DFT results

According to HSE06, MgNi4Zn3 (space group P4/mmm) has a calculated band gap of 0.0 eV.

According to rev-vdW-DF2, Hf3ZrS8 (space group R-3m) (+3.6% strain applied along the [1-100] axis) has a calculated band gap of 0.8 eV.

According to HSE06+D3(BJ), C5H13N3O3 (space group P-1) has a calculated band gap of 5.8 eV.

At the PBEsol level, IrCo5 (space group P-62m) (+3.6% shear strain between [1-100] and [0001]) shows a calculated band gap of 0.0 eV.

At the DD-PBE0+SOC level, carbon ditelluride (CTe2) (space group P42/mnm) shows a calculated band gap of 1.3 eV.

According to HSEsol, Ru2VO6 (space group Cmmm) has a calculated band gap of 0.0 eV.

According to HSE06, Ca2Ag8BiSb (space group P-4m2) (under +6.75% shear between [100] and [001]) has a calculated band gap of 0.0 eV.

According to WC, Sr2CoPt3Si4 (space group P-4m2) has a calculated band gap of 0.0 eV.

According to LDA, SnPt3Te8 (space group P-3m1) (ε_biax = -1% in the (0001) plane) has a calculated band gap of 0.0 eV.

At the HSE06 level, CuZn2AlTe4 (space group Fmm2) shows a calculated band gap of 2.1 eV.

At the HLE17 level, C8H6S2 (space group P21/c) (+1.5% uniaxial strain along [001]) shows a calculated band gap of 2.8 eV.

According to HSE06, Sn3Si2 (space group R-3m) (ε_biax = +2% in the (0001) plane) has a calculated band gap of 0.0 eV.

According to HSE06, Ag4Au5Mn (space group P2/m) (remark: not the ground state) has a calculated band gap of 0.0 eV.

According to HSE06, Hg4PbSe4Te (space group Imm2) has a calculated band gap of 0.5 eV.

According to DSH, calcium molybdenum oxide (CaMoO4) (space group I41/a) (at a pressure of 16 GPa) has a calculated band gap of 5.9 eV. Measurements on CaMoO4 (I41/a) at ambient pressure find a band gap of 4.76 eV (single crystal, optical absorption edge).

At the HSE06 level, LiLa2AuO2Te2 (space group P-4m2) (with the lattice vectors of LiLa2AuO2Se2) shows a calculated band gap of 2.2 eV.